Simulation summary

Compound  System  measured  Functional  Result
alpha-MoO3  uniaxially strained by -1% along [100]  MoO3 (Pnma): a = 13.86, b = 3.697, c = 3.962 Å (diffraction, on the paper's own axes); unstrained MoO3 (orthorhombic, Pnma): density 4.6 g/cm³  rev-vdW-DF2  unit-cell parameter a 14.00 Å; lattice parameter b 3.707 Å; cell parameter along the c axis 3.906 Å; volumetric mass density 4.719 g/cm³; mean nearest-neighbour distance 1.770 Å; minimum first-shell distance around Mo 1.684 Å
cubic CaTiO3  -  CaTiO3 (perovskite, Pnma): shear modulus 104 GPa  BLYP  arithmetic mean of the Voigt and Reuss shear moduli 102.1 GPa; Hill Young's modulus E_H 255.5 GPa; C11 314.8 GPa; C12 99.60 GPa; C44 98.57 GPa